Computed values

## IrMg3O6 (Ia-3, No. 206)
r²SCAN results
D_calc: 5.63 g/cm^3
cohesive energy: 4.98 eV/atom

## TcPbO3 (R-3c, No. 167)
HSE06 results
theoretical band gap E_g: 2.57 eV

## SrLa2ZnO5 (I4/mcm)
r²SCAN results
theoretical band gap E_g: 3.70 eV

## GeIr2O5 (Pm, No. 6)
r²SCAN results
mean atomic volume: 10.7 Å³ per atom

## ordered CrBr1.5Cl1.5 (R32, No. 155)
r2SCAN+U results
shear elastic modulus: 21 GPa
elastic modulus: 51 GPa

## Hf2B (Cmcm)
r²SCAN results
formation enthalpy: -0.47 eV/atom

## ScAl2B6 (P6/mmm)
r²SCAN results
mean atomic volume: 8.9 Å³ per atom

## CuTaWO7 (Cc)
r2SCAN+rVV10 results
magnetization M: 0.00 μB per atom

## Rh2NbAl (P4/mmm), (103) surface
r²SCAN results
E_vac − E_F: 4.55 eV

## rutile PdF2
HSE06 results
magnetization M: 0.00 μB per atom

## MnF3 (P6/m, No. 175), start: HSE06
G₀W₀@HSE06 results
QP energy gap E_g from HSE06-based G0W0: 3.85 eV
smallest same-spin direct gap from G0W0 on top of HSE06: 5.07 eV
energy separation between spin-up and spin-down conduction band minima from one-shot GW on HSE06: 2.49 eV
splitting between majority- and minority-spin valence band edges in HSE06-based G0W0: 3.15 eV

## SnCa4O5 (P4/n, No. 85)
r²SCAN results
theoretical direct band gap: 3.10 eV

## ScZnO2 (P2/m, No. 10)
r²SCAN results
magnetization M: 0.00 μB per atom

## TiO(NO3)2 (P21/c)
r2SCAN+rVV10 results
magnetization M: 0.00 μB per atom

## Au2GeSiP2 (P1)
HSE06 results
theoretical band gap E_g: 0.76 eV

## GaPt2IrMn4 (I-4m2, No. 119)
r²SCAN results
largest atom-resolved magnetic moment: 3.82 Bohr magnetons
spontaneous magnetization: 0.00 T
abs((N_↑ − N_↓)/(N_↑ + N_↓)) at E_F: 0.00 %
energy advantage of parallel spin alignment over the best alternative arrangement: -172 meV per magnetic atom

## Mo2TaO6 (P-421m, No. 113)
r2SCAN+U results
remark: the magnetic order is undecided
largest atom-resolved magnetic moment: 1.66 Bohr magnetons
spontaneous magnetization: 0.00 T
energy advantage of parallel spin alignment over the best alternative arrangement: -2 meV per magnetic atom

## claudetite As2O3
the learned potential PET-MAD, at its own relaxed structure and not DFT's results
mean atomic volume of the MLFF-optimized structure: 17.81 Å³ per atom
formation energy from a machine learning potential at its own optimized geometries: -1.245 eV/atom
formation energy with respect to competing phases, with relaxations and energies from the same ML interatomic potential: 13 meV per atom
expt.: volume 16.25 Å³/atom (100 K, diffraction), formation enthalpy -1309.6 kJ/mol for As4O6 (monoclinic, 298 K)

## ZrK2Rb2Po4 (P212121, No. 19)
r2SCAN+rVV10 results
mean atomic volume: 42.4 Å³ per atom

## Au2CoTe5 (C2/m, No. 12)
r2SCAN+rVV10 results
mean atomic volume: 26.2 Å³ per atom

## CrV8Hf3 (P3m1, No. 156)
r²SCAN results
formation enthalpy: 0.07 eV/atom

## PtBi2O6 (P321, No. 150)
r2SCAN+rVV10 results
mean atomic volume: 13.5 Å³ per atom

## RuTaO5 (P21/c)
r2SCAN+rVV10 results
magnetization M: 0.00 μB per atom

## Nb2ZrO5 (P-1, No. 2)
r²SCAN results
largest atom-resolved magnetic moment: 0.38 Bohr magnetons
spontaneous magnetization: 0.00 T
energy advantage of parallel spin alignment over the best alternative arrangement: -3 meV per magnetic atom

## WO3 (P4/nmm, No. 129)
HSE06 results
theoretical band gap E_g: 1.76 eV
expt.: WO3 (monoclinic): band gap 2.6 eV (approximate value)

## Co2CuLuO4 (P-3m1, No. 164)
r2SCAN+U results
mean atomic volume: 13.1 Å³ per atom

## CoMnGe2 (P21/m, No. 11)
r²SCAN results
mean atomic volume: 15.6 Å³ per atom

## CaSiO2 (Imma)
r²SCAN results
magnetization M: 0.00 μB per atom

## YBiIn2O6 (P3)
r2SCAN+rVV10 results
mean atomic volume: 14.4 Å³ per atom

## HgAg5Ti (P4/nmm, No. 129)
r²SCAN results
D_calc: 10.54 g/cm^3
formation energy ΔE_cp relative to the most competing phases: 21 meV per atom
cohesive energy: 2.80 eV/atom
density of states at the Fermi energy: 0.38 per eV per atom

## Fe8S7Cl (P4mm, No. 99)
r²SCAN results
bulk modulus B: 20 GPa

## MgCu3Si4O12 (P2/m, No. 10)
r2SCAN+U results
shear elastic modulus: 33 GPa
elastic modulus: 80 GPa